Relaxed structures from a DFT study of Sc on Zn's site in ZnS (F-43m)

They can include metastable forms and reference structures, such as a clean host or a free molecule. Learned potentials proposed many of the starting structures, and made any amorphous part.

A periodic cell (S27ScZn26, net moment 1 μB), relaxed in DD-RSH-CAM:
54
Lattice="-8.0852 0 8.0852 0 8.0852 8.0852 -8.0852 8.0852 0" pbc="T T T"
Zn -0.02 2.718 2.707
Zn -2.703 5.39 2.69
Zn -5.372 8.079 2.708
S -4.053 4.035 4.032
S -6.752 6.731 4.023
S -9.444 9.423 4.026
Zn -2.702 2.69 5.374
Zn -5.408 5.389 5.372
Zn -0.012 5.375 5.374
Zn -8.096 8.084 5.375
Zn -2.743 8.077 5.35
Zn -5.408 10.779 5.382
S -6.75 4.038 6.723
S -9.441 6.734 6.727
S -4.061 6.726 6.723
S -12.135 9.427 6.721
S -6.75 9.421 6.729
S -9.442 12.116 6.727
Sc -8.096 0.025 8.07
Zn -5.37 2.724 8.061
Zn -8.098 5.389 8.073
Zn -2.732 5.357 8.066
Zn -10.793 8.084 8.073
Zn -5.4 8.083 8.076
Zn -8.095 10.776 8.076
Zn -2.743 10.808 8.084
Zn -5.377 13.442 8.083
S -9.446 4.038 9.423
S -12.133 6.728 9.426
S -6.752 6.732 9.421
S -9.442 9.421 9.422
S -4.058 9.427 9.429
S -12.141 12.124 9.432
S -6.749 12.117 9.427
S -14.737 9.52 9.505
S -9.532 14.75 9.473
Zn -5.409 5.39 10.769
Zn -8.097 8.082 10.774
Zn -2.727 8.075 10.789
Zn -10.788 10.779 10.763
Zn -5.405 10.774 10.778
Zn -8.1 13.463 10.772
S -9.442 6.731 12.125
S -12.141 9.445 12.115
S -6.75 9.422 12.125
S -14.831 12.126 12.123
S -9.449 12.127 12.109
S -12.14 14.807 12.117
Zn -5.38 8.075 13.446
Zn -8.094 10.803 13.439
Zn -10.785 13.476 13.464
S -9.548 9.519 14.725
S -12.14 12.125 14.799
S -14.747 14.745 14.757

A periodic cell (S27ScZn26, charge -1), relaxed in DD-RSH-CAM:
54
Lattice="-8.0852 0 8.0852 0 8.0852 8.0852 -8.0852 8.0852 0" pbc="T T T"
Zn -2.723 2.713 0.014
Zn -5.316 5.314 0.018
Zn -2.69 5.338 2.681
Zn -2.765 0.04 2.778
Zn -8.062 5.309 2.776
S -4.057 4.004 4.03
S -6.723 6.709 4.046
S -9.413 9.416 4.03
Zn -5.316 0.031 5.329
Zn -8.071 2.709 5.367
Zn -5.405 5.342 5.395
Zn -2.729 8.038 5.355
Zn -8.085 8.071 5.389
Zn -10.804 10.714 5.363
Zn -0.477 5.865 5.889
S -6.741 4.003 6.75
S -9.435 6.71 6.73
S -4.144 6.747 6.705
S -6.725 9.409 6.722
S -9.455 11.918 6.714
S -12.134 9.41 6.752
Zn -2.243 5.82 7.668
Sc -0.148 7.835 7.952
Zn -8.083 5.378 8.087
Zn -10.777 8.067 8.085
Zn -5.427 8.065 8.091
Zn -8.095 10.716 8.073
Zn -13.421 10.809 8.145
S -12.064 12.219 9.335
S -9.42 4.002 9.428
S -12.121 6.706 9.444
S -6.731 6.703 9.437
S -14.852 9.398 9.393
S -9.442 9.405 9.444
S -4.062 9.418 9.428
S -6.76 12.11 9.411
S -9.5 14.769 9.687
Zn -8.076 8.061 10.748
Zn -10.863 10.813 10.694
Zn -13.484 8.085 10.766
Zn -16.099 10.809 10.825
Zn -5.413 10.776 10.759
Zn -13.487 13.339 10.763
S -9.466 6.744 12.027
S -12.154 9.443 12.097
S -6.742 9.416 12.112
S -9.467 12.069 12.129
S -12.15 14.776 12.108
S -14.911 12.216 12.179
Zn -13.559 10.816 13.383
Zn -10.792 13.465 13.463
S -9.504 9.5 14.756
S -12.129 12.072 14.787
S -14.588 14.769 14.76

A periodic cell (S27ScZn26, charge -2, net moment 1 μB), relaxed in DD-RSH-CAM with forces of up to 0.15 eV/Å left:
54
Lattice="-8.0852 0 8.0852 0 8.0852 8.0852 -8.0852 8.0852 0" pbc="T T T"
Zn -2.747 2.731 0.025
Zn -2.716 5.338 2.651
Zn -10.833 8.097 2.783
S -4.06 4.005 4.03
S -6.746 6.705 4.024
S -9.419 9.423 4.038
Zn -13.42 8.077 5.348
Zn -5.434 5.343 5.378
Zn -8.087 8.067 5.383
Zn -10.791 10.735 5.38
Zn -2.571 7.908 5.495
Zn -0.491 5.974 5.885
S -6.739 3.989 6.746
S -9.436 6.7 6.732
S -4.208 6.721 6.724
S -12.135 9.412 6.739
S -6.734 9.412 6.722
S -9.44 11.962 6.702
Zn -2.233 5.877 7.641
Sc -0.151 7.949 7.929
Zn -8.084 5.36 8.087
Zn -10.788 8.065 8.081
Zn -5.441 8.072 8.097
Zn -8.107 10.74 8.056
Zn -5.361 13.411 8.079
Zn -13.412 10.803 8.163
S -9.422 3.995 9.437
S -12.145 6.708 9.428
S -6.726 6.686 9.436
S -14.82 9.424 9.43
S -9.447 9.415 9.426
S -4.064 9.412 9.443
S -6.757 12.095 9.415
S -12.05 12.189 9.363
S -9.535 14.777 9.655
Zn -8.073 8.071 10.717
Zn -10.878 10.772 10.742
Zn -13.468 8.102 10.786
Zn -16.086 10.808 10.836
Zn -5.416 10.763 10.771
Zn -13.473 13.325 10.773
Zn -8.097 13.425 10.789
S -9.443 6.715 11.938
S -6.746 9.402 12.118
S -9.456 12.085 12.104
S -12.147 14.773 12.119
S -12.085 9.353 12.161
S -14.874 12.186 12.192
Zn -13.506 10.769 13.368
Zn -8.079 10.798 13.437
Zn -10.79 13.44 13.462
S -9.558 9.611 14.728
S -12.147 12.081 14.792
S -14.603 14.766 14.769

A periodic cell (S27ScZn26, charge -3), relaxed in DD-RSH-CAM with forces of up to 0.13 eV/Å left:
54
Lattice="-8.0852 0 8.0852 0 8.0852 8.0852 -8.0852 8.0852 0" pbc="T T T"
Zn -2.098 1.985 0.57
Zn -2.427 0.246 2.359
Zn -2.722 5.335 2.662
Zn -8.022 5.242 2.79
S -4.091 4.014 4.03
S -6.736 6.716 4.03
S -9.403 9.446 4.075
Zn -2.768 8.059 5.321
Zn -2.749 2.623 5.365
Zn -5.429 5.354 5.396
Zn -8.105 8.073 5.389
Zn -0.469 6.009 5.929
S -6.755 3.997 6.736
S -9.455 6.704 6.71
S -4.198 6.776 6.693
S -12.162 9.404 6.74
S -6.744 9.437 6.675
S -9.448 11.937 6.655
Zn -2.281 5.804 7.589
Zn -8.105 10.744 8.043
Zn -8.126 5.358 8.069
Zn -10.788 8.067 8.069
Zn -5.504 8.087 8.085
Sc -0.398 7.893 8.183
Zn -13.468 10.766 8.151
S -6.756 12.149 9.349
S -12.128 12.182 9.335
S -12.143 6.708 9.423
S -6.773 6.681 9.418
S -14.879 9.431 9.442
S -9.453 9.425 9.421
S -9.403 4.035 9.467
S -4.291 9.44 9.451
S -9.607 14.425 9.713
Zn -13.492 8.102 10.738
Zn -8.094 8.065 10.729
Zn -10.864 10.837 10.699
Zn -5.496 10.816 10.753
Zn -13.426 13.435 10.803
Zn -16.072 10.879 10.907
S -9.494 6.749 12.008
S -12.032 14.89 12.019
S -6.755 9.404 12.093
S -12.193 9.469 12.08
S -9.473 12.068 12.146
S -14.838 12.293 12.233
Zn -5.31 8.055 13.363
Zn -8.062 10.779 13.415
Zn -13.464 10.925 13.474
Zn -10.902 13.454 13.453
S -9.442 9.447 14.583
S -11.989 12.012 14.889
S -14.648 14.938 14.873
Zn -13.377 13.399 16.047

A periodic cell (S27ScZn26, net moment 1 μB), relaxed in DD-RSH-CAM:
54
Lattice="-8.0852 0 8.0852 0 8.0852 8.0852 -8.0852 8.0852 0" pbc="T T T"
Zn -0.015 2.712 2.703
Zn -2.704 5.397 2.694
S -4.049 4.036 4.035
S -6.75 6.734 4.027
S -9.442 9.423 4.03
Zn -2.704 2.688 5.378
Zn -5.399 5.396 5.373
Zn -0.007 5.356 5.351
Zn -8.095 8.084 5.38
Zn -2.719 8.084 5.369
Zn -5.4 10.768 5.381
S -6.741 4.048 6.723
S -9.439 6.732 6.729
S -4.053 6.731 6.728
S -12.135 9.422 6.727
S -6.748 9.423 6.732
S -9.443 12.117 6.725
Zn -5.379 2.716 8.064
Zn -2.744 5.35 8.07
Zn -8.094 5.388 8.077
Zn -10.787 8.084 8.075
Zn -5.398 8.084 8.078
Zn -8.094 10.779 8.076
Zn -2.724 10.802 8.088
Zn -5.357 13.434 8.085
Sc -8.094 16.119 8.073
S -9.445 4.046 9.432
S -12.134 6.733 9.426
S -6.745 6.73 9.424
S -9.437 9.422 9.425
S -4.051 9.425 9.429
S -12.144 12.11 9.436
S -6.743 12.116 9.43
S -14.769 9.512 9.479
S -9.535 14.712 9.504
Zn -5.402 5.388 10.771
Zn -13.474 8.085 10.78
Zn -8.091 8.082 10.773
Zn -2.724 8.083 10.792
Zn -10.789 10.77 10.769
Zn -5.399 10.774 10.778
Zn -8.094 13.442 10.801
S -9.437 6.733 12.128
S -12.137 9.426 12.117
S -6.746 9.423 12.125
S -14.819 12.11 12.116
S -9.452 12.11 12.121
S -12.135 14.806 12.12
Zn -5.378 8.083 13.447
Zn -8.087 10.801 13.45
Zn -10.784 13.473 13.468
S -14.734 14.709 14.734
S -9.508 9.513 14.754
S -12.13 12.11 14.801

A periodic cell (S27ScZn26, charge +1), relaxed in DD-RSH-CAM:
54
Lattice="-8.0852 0 8.0852 0 8.0852 8.0852 -8.0852 8.0852 0" pbc="T T T"
Zn -2.736 2.742 0.039
Zn -5.353 5.359 0.032
Zn -2.747 0.053 2.743
Zn -5.404 2.711 2.7
Zn -0.042 2.744 2.735
Zn -8.07 5.36 2.748
Zn -2.713 5.4 2.711
Zn -5.363 8.081 2.739
S -6.746 6.747 4.05
S -4.052 4.038 4.052
S -9.437 9.437 4.059
Zn -5.358 0.053 5.355
Zn -8.063 2.742 5.367
Zn -2.701 2.709 5.401
Zn -10.782 5.411 5.405
Zn -5.394 5.401 5.389
Zn -0.036 5.36 5.351
Zn -8.095 8.093 5.409
Zn -2.739 8.08 5.364
Zn -5.41 10.783 5.408
S -6.744 4.06 6.742
S -9.44 6.74 6.748
S -4.054 6.747 6.744
S -6.748 9.433 6.748
S -12.127 9.437 6.75
S -9.434 12.135 6.753
Zn -5.366 2.745 8.058
Zn -8.095 5.408 8.094
Zn -2.751 5.361 8.064
Zn -10.779 8.092 8.094
Zn -5.411 8.093 8.093
Zn -8.095 10.777 8.093
Sc -8.087 16.137 8.098
S -9.446 4.059 9.445
S -12.137 6.746 9.443
S -6.748 6.74 9.44
S -9.441 9.432 9.44
S -4.061 9.438 9.437
S -6.754 12.137 9.434
S -14.797 9.488 9.473
S -12.142 12.126 9.452
S -9.507 14.777 9.501
Zn -5.406 5.411 10.78
Zn -8.095 8.092 10.778
Zn -10.78 10.784 10.778
S -9.444 6.746 12.136
S -6.751 9.438 12.127
S -12.135 9.459 12.138
S -14.819 12.126 12.13
S -9.454 12.125 12.143
S -12.136 14.825 12.136
S -9.47 9.48 14.804
S -12.129 12.125 14.818
S -14.769 14.776 14.767
